In experiments on AlCa3 (amorphous), the density is 1.8 g/cm³. We ran r²SCAN on AlCa3 [#225] and found that its density is 1.96 g cm⁻³, its ΔE vs. competing phases is 115 meV per atom, its cohesive energy is 2.51 eV/atom and its density of states at the Fermi level is 0.79 per eV per atom. We ran r²SCAN+rVV10 on CaTe6ThY2 [#12] and found that its E_form is -1.61 eV/atom. We ran HSE on ClCuLu2Se3 [#156] and found that its calculated VBM–CBM gap is 1.33 eV. In experiments on GaRu (Pm-3m), the formation enthalpy is -70.8 kJ/mol (give or take 0.024, by direct synthesis calorimetry). When B2 GaRu is calculated with GGA-PBE, the E_form is -0.27 eV/atom. We ran r²SCAN+U+rVV10 on Br6CuK2Mn [#127] and found that its density is 4.12 g cm⁻³ and its density of states at the Fermi level is 0.191 per eV per atom. When Li3LuRh4 [#65] is calculated with r²SCAN, the density is 9.01 g cm⁻³, the cohesive energy is 4.06 eV/atom and the density of states at the Fermi level is 0.80 per eV per atom. We ran r²SCAN+U+rVV10 on KMnO2 [#51] and found that its density is 4.06 g cm⁻³. We ran r²SCAN on NbSe4Tl3 [#217] and found that its E_form is -0.71 eV/atom. When F2O4SbTa [#24] is calculated with PET-OMAD, Reuss's bound at 300 K (on a structure that the potential relaxed and DFT didn't), the bulk modulus in the Reuss approximation at 300 K computed with a machine-learned force field is 85 GPa. We ran r²SCAN+D4 on (CH4N2)(C2N2S4) [P1] and found that its E_form is 0.13 eV/atom. We ran HSE on Ba2I7La [#166] and found that its calculated VBM–CBM gap is 3.93 eV. We ran r²SCAN on Ta2Be17 [R-3m] and found that its total magnetic moment per atom is 0.00 μB/atom. When MgRu2Sb [#225] (compare: mixture) is calculated with BEEF-vdW against the same mixture, the BEEF-vdW energy relative to the mixture of competing phases is 23 meV per atom. We ran GGA-PBE on FeSi2Tb [#63] and found that its density is 6.81 g cm⁻³, its ΔE vs. competing phases is 44 meV per atom and its density of states at the Fermi level is 0.65 per eV per atom. We ran r²SCAN+rVV10 on BrFV [#166] and found that its maximum on-site magnetic moment is 2.32 μ_B, its net magnetization is 0.00 T and its energy by which FM order is favored over the best competing order is -28 meV per magnetic atom. When GaSbTeZn [#1] is calculated with r²SCAN+rVV10, the density is 5.62 g cm⁻³, the ΔE vs. competing phases is 41 meV per atom and the cohesive energy is 2.83 eV/atom.